{"formula": "an N vacancy near the interface of Al2O3 on Al0.25Ga0.75N(0001)", "case": "4.0 Å into the Al0.25Ga0.75N from interface 1, the Ga face, (0001), of Al0.25Ga0.75N against Al2O3", "xc": "HSE06", "remark": "one site in one model; this method missed its lab check", "(+3/+1) charge transition level above the VBM of Al0.25Ga0.75N [eV]": 0.61, "(+1/0) charge transition level above the VBM of Al0.25Ga0.75N [eV]": 3.32, "(0/-1) charge transition level above the VBM of Al0.25Ga0.75N [eV]": 3.56}
{"formula": "an extra Y atom in amorphous sp²-bonded BN", "case": "charge +1, Fermi level at mid-gap, mean over cells' lowest sites", "xc": "r²SCAN+rVV10 on r²SCAN geometries", "remark": "not checked against measurements; the glass is a bond-switching model; the glass settled further in some cells", "E_sol vs. bulk Y [eV]": -2.25, "solution energy with a gas-phase Y atom as reference [eV]": -6.59}
{"formula": "amorphous HfO2 surface at a coverage of 6.7 F atoms per nm²", "case": "O atom (bonded to H and C; donating an H bond to F) of intact adsorbed acetic acid, surface coverage 0.84 nm⁻²", "xc": "PBEsol ΔSCF on r²SCAN+rVV10 geometries", "remark": "not checked against measurements; one small patch, and a learned potential made the glass; the surface is metastable, as it has a lower form; at best metastable, as a reacted form is lower; a bond of the surface opens", "XPS chemical shift of O 1s vs. O bonded to H and C in the free AcOH molecule [eV]": -0.09}
{"formula": "protolysis reaction InCl3(g) + CH3CH(CH3)OH(g) → In(CH3CH(CH3)O)Cl2(g) + HCl(g)", "xc": "ωB97X-D3(BJ)", "In–Cl interatomic distance for the bond that reacts in the first reactant [Å]": 2.28, "MBO(In–Cl) for the reacting bond in the first reactant": 1.06, "first reactant's Hirshfeld charge on indium [e]": 0.67, "bond distance d(H–O) (reactant 2, reacting bond) [Å]": 0.96, "MBO of the reacting H–O bond in reactant 2": 0.98}
{"formula": "amorphous In-Ga-Zn oxide (In:Ga:Zn = 2:3:1)", "case": "O atom (bonded to 3 Ga; 2.80 Å from the defect) at an O vacancy holding two H (charge 0; as two H on metals; the missing O was bonded to 1 In and 2 Ga; nearest metals Ga at 1.8 Å, In at 2.2 Å, Ga at 2.4 Å, Ga at 3.4 Å and Ga at 3.8 Å)", "xc": "r2SCAN", "remark": "such values missed their lab check; a learned potential made the glass", "¹⁷O QCC (C_Q) [MHz]": 5.61, "quadrupolar asymmetry": 0.12}
{"formula": "zircon (ZrSiO4)", "case": "H_{i}–F_{O} pair, charge state 0", "xc": "r2SCAN", "remark": "such values missed their lab check", "O 1s E_B(defective) − E_B(pristine) in the initial-state picture for an atom 2.3 Å from the defect centre [eV]": 0.02, "O 1s E_B(defective) − E_B(pristine) in the initial-state picture for an atom 2.6 Å from the defect centre [eV]": -0.14, "O 1s E_B(defective) − E_B(pristine) in the initial-state picture for an atom 2.7 Å from the defect centre [eV]": 0.05, "initial-state O 1s core-level binding-energy shift relative to the perfect crystal, averaged over 3 atoms 2.8 Å from the defect center [eV]": 0.02, "O 1s E_B(defective) − E_B(pristine) in the initial-state picture for an atom 2.9 Å from the defect centre [eV]": -0.38, "initial-state O 1s core-level binding-energy shift relative to the perfect crystal, averaged over 2 atoms 3.2 Å from the defect center [eV]": -0.04}
{"formula": "TS of the protolysis PtF6(g) + HCl(g) → PtClF5(g) + HF(g)", "case": "on the triplet potential energy surface, elementary step 1 of 2", "xc": "ωB97X-D3(BJ)", "interatomic distance R(Pt-F) for the bond cleaved during the reaction [Å]": 1.87, "bond order (Mayer) of the Pt–F bond broken on going from reactants to products": 0.80, "interatomic distance R(H-Cl) for the bond cleaved during the reaction [Å]": 1.29, "bond order (Mayer) of the H–Cl bond broken on going from reactants to products": 0.95, "platinum–chlorine distance for the bond that the reaction forms [Å]": 3.68, "MBO of the Pt–Cl bond that forms in the reaction": 0.16}
{"formula": "Ga vacancy near the interface of Si3N4 on polar Al0.25Ga0.75N", "case": "3.9 Å deep in Al0.25Ga0.75N from interface 2, the N-polar (000-1) face of Al0.25Ga0.75N in contact with Si3N4, 4-fold N coordinated", "xc": "HSE06", "remark": "one site in one model; the defect moves or rebonds away from this site; this method missed its lab check", "effective correlation energy U_eff at charge state +3 [eV]": 0.93, "effective correlation energy U_eff at charge state +2 [eV]": -0.38, "effective correlation energy U_eff at charge state +1 [eV]": 0.30}
{"formula": "In0.5Ga0.5As (110) surface, no adsorbates", "case": "etch step *InCl2 + Cl2(g) → *InCl2-Cl + Cl (on 1 As and 1 In), where Cl is shared with In (Cl2 splitting its Cl-Cl bond; once the site has reacted with 2 Cl2), 1.46 nm² surface cell", "xc": "transition-state theory on HSE06-D3(BJ)//r²SCAN+rVV10", "remark": "not checked against measurements; a barrierless path may exist; a lower path may exist; a surface atom is also pulled from its site; the alloy is an ordered stand-in; the saddle may be that of another motion", "log10(rate/s⁻¹) per free site, from the gas at 1 Torr and 600 °C": 4.1, "log10 of the rate constant (s⁻¹) from an intermediate at 25 °C": 4.8, "log10 of the rate constant (s⁻¹) from an intermediate at 250 °C": 7.9, "log10 of the rate constant (s⁻¹) from an intermediate at 600 °C": 9.6}
{"formula": "the reaction Ir(cod)(Cp)* → Ir(cod)* + (Cp)* on Ir(111) precovered with 5.6 NH per nm²", "case": "1.61 nm² cell, cod: 1,5-cyclooctadiene", "xc": "optB88-vdW//rev-vdW-DF2", "remark": "the same calculation in rev-vdW-DF2 missed its lab check on clean surfaces' barriers; the layer has a lower arrangement that the search missed; the search may have missed a lower arrangement of the layer; the saddle is mainly another motion than the bond's breaking", "intrinsic activation energy of the surface step, from the adsorbed reactant [eV]": 1.73, "energy of the activated complex relative to the reactant in the gas phase [eV]": 0.50}
{"formula": "amorphous SiO2 surface at a coverage of 4.1 F atoms per nm²", "case": "N atom (bonded to 2 H and C, and to Si of the surface) of intact adsorbed BuNH2, surface coverage 0.69 nm⁻²", "xc": "r²SCAN on r²SCAN+rVV10 geometries", "remark": "one small patch, and a learned potential made the glass; the surface is metastable, as it has a lower form", "net Bader charge of the nitrogen atom in the ground state [e]": -1.35, "Bader atomic charge q(N) in the core-hole final state, hole charge counted [e]": -1.33, "Bader electrons gained by the adsorbate upon core-hole creation (overestimates the charge transfer)": 0.16}
{"formula": "metal-insulator-metal stack (amorphous SiO2, TiN(001) electrodes, O excess of 1.7 atoms/nm²)", "case": "Ti atom (bonded to 5 N at 2.01 to 2.16 Å and 1 F at 2.21 Å; bonded to the added F; in the electrode's outer plane) at F on O's site (2.0 Å into the amorphous SiO2 from the electrode's outer plane) in a stack", "xc": "r²SCAN ΔSCF", "remark": "atoms' shifts narrowly missed their lab check; one small model of the interface", "Ti 2p binding energy shift with respect to the same atom without the defect [eV]": 0.22}
{"formula": "reaction Ru(acac)2(CO)2* → Ru(acac)(CO)2* + acac* on Ru(10-15) precovered with 5.9 CO per nm²", "case": "1.69 nm² cell, acac: acetylacetonate", "xc": "optB88-vdW//rev-vdW-DF2", "remark": "the same calculation in rev-vdW-DF2 missed its lab check on clean surfaces' barriers; any barrier to entering the layer is left out; DFT didn't follow the whole path", "energy of the activated complex relative to the reactant in the gas phase [eV]": -1.68}
{"formula": "sapphire (Al2O3)", "case": "Y_{Al}–Ca_{Al} pair, charge 0, spin 1/2, about C1 symmetry, nucleus: Al with 6 O at 1.84 to 1.98 Å, 1.98 Å from the atom with the most spin", "xc": "PBEsol on HSE06 geometries", "remark": "the isotropic part lacks core polarization", "isotropic ²⁷Al HFCC [MHz]": -9.11, "²⁷Al dipolar hyperfine coupling b (A_∥ = a_iso + 2b) [MHz]": 1.28}
{"formula": "TiSi", "sg": "Pnma", "case": "K migration by the vacancy mechanism, on Si's site, paired with a vacancy of Si, axes b < c < a", "xc": "optB86b-vdW on r²SCAN geometries", "remark": "not checked against measurements; the host rearranges differently round the pair and the lone vacancy; in the lowest pair an atom of Ti has filled the Si vacancy and left its own site empty", "binding energy of the solute–vacancy pair (positive values mean binding) [eV]": 1.62}
{"formula": "Ti2AlN", "sg": "P6_3/mmc", "case": "Mₙ₊₁AXₙ (MAX) phase", "xc": "RPBE", "a-axis length [Å]": 3.012, "unit-cell parameter c [Å]": 13.735, "expt.": "a = 2.999, c = 13.65 Å"}
{"formula": "4H-SiC", "sg": "P63mc", "case": "Sc on Si's site next to interstitial F, 4H polytype, charge +1, spin 1/2, on the quasi-cubic site of Si, about Cs symmetry, nucleus: Sc with 1 F at 1.88 Å, 4 C at 2.06 to 2.20 Å and 3 Si at 2.60 Å, part of the defect, 2.17 Å from the atom with the most spin", "xc": "HSE06", "remark": "not checked against measurements", "nuclear quadrupole coupling constant of ⁴⁵Sc [MHz]": -22.9, "η_EFG": 0.65}
{"formula": "gas-phase oxidative addition WCp2 + HF → WHCp2F", "xc": "ωB97M-V//ωB97X-D3(BJ)", "remark": "this method missed its lab check on transition metals' reaction enthalpies; strong spin-orbit coupling is left out", "Δ_rH(298 K) [kJ/mol]": -181.9, "reaction Gibbs free energy (T = 100 °C, p = 1 bar) [kJ/mol]": -123.8, "reaction Gibbs free energy (T = 200 °C, p = 1 bar) [kJ/mol]": -108.5, "reaction Gibbs free energy (T = 300 °C, p = 1 bar) [kJ/mol]": -93.4, "reaction Gibbs free energy (T = 400 °C, p = 1 bar) [kJ/mol]": -78.4}
{"formula": "Pd2Al3", "sg": "P-3m1", "case": "free-standing 3.1 nm thick (0001) film, 30-atomic-layer slab, both surfaces Al-terminated, unrelaxed spacing of 1.02 Å to the subsurface Pd layer, T = 300 K, transport along [11-20]", "xc": "r2SCAN", "remark": "not checked against measurements", "ballistic conductance per unit width [G₀/nm]": 21.0, "ballistic Landauer conductance per cross-sectional area G/A [×10¹⁵ S/m²]": 0.526, "ratio of ballistic conductance per cross-sectional area to that of the bulk": 0.978, "conductivity relative to bulk at the same constant relaxation time": 0.906}
{"formula": "anatase TiO2(001) hydroxylated to 4.7 terminal OH groups/nm²", "case": "surface O atom (bonded to H and Ti, and to Ti of the adsorbate; 0.3 Å above the adsorbate-free surface's top heavy atom) beside the adsorbed product of the step O-H* + TiI4 → O-TiI3* + HI, surface coverage 0.78 nm⁻²", "xc": "r²SCAN on r²SCAN+rVV10 geometries", "remark": "the real surface's full reconstruction is left out; the product may have lower forms", "net Bader charge of the oxygen atom in the ground state [e]": -1.26, "Bader atomic charge q(O) in the core-hole final state, hole charge counted [e]": -0.82}
{"formula": "dissociative attachment of a free electron to NbCl5(C2H4) (gas phase, products NbCl4(C2H4)⁻ and Cl)", "xc": "PBE0-D3(BJ)//ωB97X-D3(BJ)", "remark": "not checked against measurements", "0 K thermochemical threshold energy [eV]": -0.15}
{"formula": "Zn2SiO4 (amorphous)", "case": "reaction Si-O + NH3 → Si-NH2 + H-O of one molecule with one Si-O bond, attack at Si with 4 O nearest neighbors, breaking a typical 1.64 Å bond to O, which has 1 Si and 2 Zn neighbors and bond angles of 121° and 125° with that bond", "xc": "PBE0-D3(BJ) on r²SCAN+rVV10 geometries", "remark": "not checked against measurements; a learned potential made the glass; other bonds change too; the search is unsure in glasses with a metal", "energy of the unreacted molecule adjacent to the bond vs. the isolated molecule and guest-free glass [eV]": 0.81}
{"formula": "V_O + 2H defect close to the orthorhombic HfO2(100)/amorphous SiO2 interface", "case": "0.7 Å beyond interface 1, inside orthorhombic HfO2", "xc": "HSE06", "remark": "one site in one model; the passivant doesn't stay bonded at the defect; its depth differs with its charge", "net magnetic moment (spin only) in charge state +3 [Bohr magnetons]": 1, "largest Hirshfeld-projected spin on any one atom, an Hf atom, charge state +3 [Bohr magnetons]": 0.34}
{"formula": "non-crystalline In-Ga oxide of metal composition In:Ga = 1:1", "case": "Ga atom (bonded to 4 O; 3.97 Å from the defect) at interstitial H (charge -1; as H on metal; nearest metals Ga at 1.5 Å, In at 2.0 Å, In at 2.8 Å, Ga at 3.1 Å and In at 3.5 Å)", "xc": "LAK on r²SCAN geometries", "remark": "such values missed their lab check; a learned potential made the glass; usually not the lowest form at this charge", "C_Q(⁷¹Ga) [MHz]": 25.8}
{"formula": "amorphous Ga-Zn oxide (Ga:Zn = 1:5)", "case": "Zn atom (bonded to 5 O; 3.54 Å from the defect) at interstitial H (charge +1; as a hydroxyl; nearest metals Zn at 2.4 Å, Zn at 2.5 Å, Zn at 2.5 Å, Zn at 2.6 Å and Zn at 2.8 Å)", "xc": "r2SCAN", "remark": "such values missed their lab check; a learned potential made the glass; includes a lasting rearrangement of the glass; the sign means little, as η is near 1", "QCC C_Q for Zn-67 [MHz]": 14.5, "quadrupolar asymmetry": 0.99}
{"formula": "hydroxylated monoclinic ZrO2(-111), with 4.5 bridging OH per nm²", "case": "C atom (in C3H9NOZr; bonded to 3 H and C) of the adsorbed product of the step (O)2Zr(NEtMe)2* + H2O → (O)2Zr(NEtMe)(OH)* + HNEtMe (earlier: Zr(NEtMe)4 binds at O-H and loses NEtMe as HNEtMe, then the grafted group loses NEtMe as HNEtMe to another O-H), coverage 0.75 per nm²", "xc": "PBEsol ΔSCF on r²SCAN+rVV10 geometries", "remark": "not checked against measurements; the product may have lower forms", "shift in C 1s core-electron binding energy from that of C bonded to 3 H and C in gas-phase Zr(NEtMe)4 [eV]": -0.60}
{"formula": "amorphous Ga-Zn oxide (Ga:Zn = 5:1)", "case": "Zn atom (bonded to 5 O; to 4 O without the defect; 3.56 Å from the defect) at an O vacancy holding one H (charge +1; as H on metal; the missing O was bonded to 3 Ga; nearest metals Ga at 1.6 Å, Ga at 1.9 Å, Ga at 2.3 Å, Ga at 3.2 Å and Ga at 3.6 Å)", "xc": "r2SCAN", "remark": "such values missed their lab check; a learned potential made the glass; includes a lasting rearrangement of the glass", "QCC C_Q for Zn-67 [MHz]": 10.1, "quadrupolar asymmetry": 0.49}
{"formula": "CH3CH2I* → C2H5* + I* on acac-precovered Rh(111) (1.9 acac/nm²)", "case": "1.57 nm² cell, acac: acetylacetonate", "xc": "RPBE//rev-vdW-DF2", "remark": "the clean surface's cell may differ in width", "coverage-induced shift of the transition-state energy from its clean-surface value, both relative to the gas phase [eV]": 0.66}
{"formula": "the gas-phase protolysis Al(CH3O)(CH3)2 + CH3OH → Al(CH3O)2(CH3) + CH4", "xc": "transition-state theory with Eckart tunneling on ωB97M-V//ωB97X-D3(BJ)", "remark": "this method missed its lab check on rates; overstated, as the saddle lies below the reactants", "log10 of the bimolecular rate constant in cm³/(molecule·s) at 100 °C (high-pressure limit)": -13.1, "log10 of the bimolecular rate constant in cm³/(molecule·s) at 200 °C (high-pressure limit)": -13.4, "log10 of the bimolecular rate constant in cm³/(molecule·s) at 300 °C (high-pressure limit)": -13.5, "log10 of the bimolecular rate constant in cm³/(molecule·s) at 400 °C (high-pressure limit)": -13.6}
{"formula": "O interstitial close to the Si(001)/HfO2 interface", "case": "0.7 Å into the Si from interface 1, the upper (001) face of Si against HfO2, bonded to 2 Hf + 1 Si at charge 0, bonded to 3 Hf at charge -2", "xc": "HSE06", "remark": "one site in one model; its rebonding leaves an atom further out short of a bond; its depth differs with its charge", "net magnetic moment (spin only) in charge state -1 [Bohr magnetons]": 1, "d_min of the O atom (bond to Si, q = -1) [Å]": 1.649, "intrinsic atomic orbital (IAO) partial charge of O in charge state -1 [e]": -0.90, "largest Hirshfeld-projected spin on any one atom, an Si atom, charge state -1 [Bohr magnetons]": 0.46}
{"formula": "interstitial H near the interface of SiO2 on Si(111)", "case": "0.8 Å into the Si from interface 1, bonded to 2 Si at charge +1, bonded to 1 Si at charge -1", "xc": "TASK", "remark": "one site in one model; shallow levels aren't counted; its depth differs with its charge", "stable charge state at the Si VBM [e]": 1, "stable charge state at the Si CBM [e]": -1}
{"formula": "amorphous HfO2 film on a monolayer of MoS2", "case": "Hf atom (bonded to 6 O at 2.07 to 2.21 Å; 2.1 Å from the defect's centre; 5.3 Å into the amorphous HfO2 from the interface) at an O vacancy (charge 0; 5.1 Å into the amorphous HfO2 from the interface) in a stack", "xc": "HSE06 ΔSCF on HSE06+D3(BJ) geometries", "remark": "atoms' shifts narrowly missed their lab check; one small model of the interface; the frozen core made Hf's shifts 21% too large in test molecules", "Hf 4f binding energy shift with respect to the same atom without the defect [eV]": -0.75}